First-principles data

With GGA-PBEsol, we obtain for Fe2AlGe in Fmm2 (spins ferromagnetic) (remark: doubtful) a net magnetization of 0.0 μB per atom.
With PBE+U, we obtain for NaCo4F13 in I-4 a net magnetization of 0.0 μB per atom.
With r²SCAN, we obtain for Co3Ag4Cu in P2/m (+1.5% biaxial strain in the (001) plane) a net magnetization of 0.7 μB per atom.
With HSE, we obtain for In2TiFCl4 in P4/mmm a net magnetization of 0.1 μB per atom.
Calculations on CrCu3 in Pmmn (-2% biaxial strain in the (001) plane) with GGA-PBEsol yield a net magnetization of 0.0 μB per atom.
Calculations on Fe13Ge3 in Pm-3m (+3% uniaxial strain along [111], other dimensions held) with HSE yield a net magnetization of 2.4 μB per atom.
With LDA+SOC, we obtain for LiMgCoPb in F-43m (on the lattice of LiMgPtPb) a net magnetization of 0.1 μB per atom.
Calculations on MnCo2Sn in Fm-3m (+1.5% biaxial strain in the (111) plane, other dimensions held) with r²SCAN yield a net magnetization of 1.3 μB per atom. In experiments on unstrained MnCo2Sn (Fm-3m), the saturation moment per atom is 1.27 μB (saturation magnetisation).
Calculations on PtCo2Ni2Al5 in R3m with HSE (remark: doubtful) yield a net magnetization of 0.4 μB per atom.
Calculations on Cu2CoO3 in Pmmn with GGA-PBEsol yield a net magnetization of 0.4 μB per atom.
Calculations on AuCu3-type UPb3 in Pm-3m with LDA (VWN) (remark: not the ground state) yield a net magnetization of 0.6 μB per atom.
Calculations on TiMoWO9 in P4mm with r²SCAN (remark: doubtful) yield a net magnetization of 0.2 μB per atom.
Calculations on cubic perovskite TlNiF3 in Pm-3m (+2% biaxial strain in the (110) plane, other dimensions held) with r²SCAN+rVV10 yield a net magnetization of 0.0 μB per atom. As measured, unstrained TlNiF3 (6H, P63/mmc) has a saturation moment per atom of 0.084 μB (77 K).
Calculations on tetragonal copper nitroprusside (FeCuC5N6O) (+1.6% biaxial strain in the (110) plane) with r²SCAN yield a net magnetization of 0.1 μB per atom.
Calculations on Co2AgCu2In in P-6m2 with AM05 yield a net magnetization of 0.5 μB per atom.
With GGA-PBEsol, we obtain for Cu5Co7 in P3m1 a net magnetization of 0.9 μB per atom.
Calculations on RbCuCrTe2 in I-4m2 with DFT-LDA yield a net magnetization of 0.8 μB per atom.
With DFT-LDA, we obtain for Mn2Co3Au3 in Pmmm (on the lattice of Mn2Pd3Au3) a net magnetization of 1.5 μB per atom.
Calculations on MnV2S6 in C2/m with HSE06+D3(BJ) (remark: doubtful) yield a net magnetization of 0.1 μB per atom.
Calculations on Mn4Pd3Ni in I4/mmm (on the lattice of Mn4Co3Ni) with r²SCAN yield a net magnetization of 2.2 μB per atom.
Calculations on Co4PtAl3 in P4mm with r²SCAN yield a net magnetization of 0.7 μB per atom.
Calculations on Ti2AuAg in Pmm2 with GGA-PBEsol yield a net magnetization of 0.3 μB per atom.
With GGA-PBEsol, we obtain for Ti2Cu3 in P4/nmm (+3.38% shear strain between [100] and [001]) a net magnetization of 0.1 μB per atom.
Calculations on La3Cr2N6 in I4/mmm (spins ferromagnetic) with r²SCAN+rVV10 yield a net magnetization of 0.3 μB per atom.